Computed values

At the r2SCAN+U level, cobalt chromate [I-4, no. 82] shows a V/N of 20 Å³ per atom. As measured, CoCrO4 (Cmcm) has a volume of 11.92 Å³/atom (diffraction).
According to r2SCANh, half-Heusler LiMgP has a V/N of 18 Å³ per atom.
According to r2SCAN+U, AgCrF5 [C2/c, no. 15] has a V/N of 13 Å³ per atom.
At the GGA-PBE level, AgAuF7 [Imma, no. 74] shows a V/N of 18 Å³ per atom.
According to HSE, NaAgIn2S4 [P2/m] has a V/N of 20 Å³ per atom.
At the r2SCAN+rVV10 level, lithium metagermanate [Cmc21, no. 36] shows a V/N of 10 Å³ per atom. Experimentally, it has a volume of 10.66 Å³/atom (diffraction).
According to r²SCAN, Cs2NiSb2 [I4/mmm, no. 139] has a V/N of 45 Å³ per atom.
At the r2SCAN+U level, Cs4Mn3V4O15 [R-3, no. 148] shows a V/N of 20 Å³ per atom.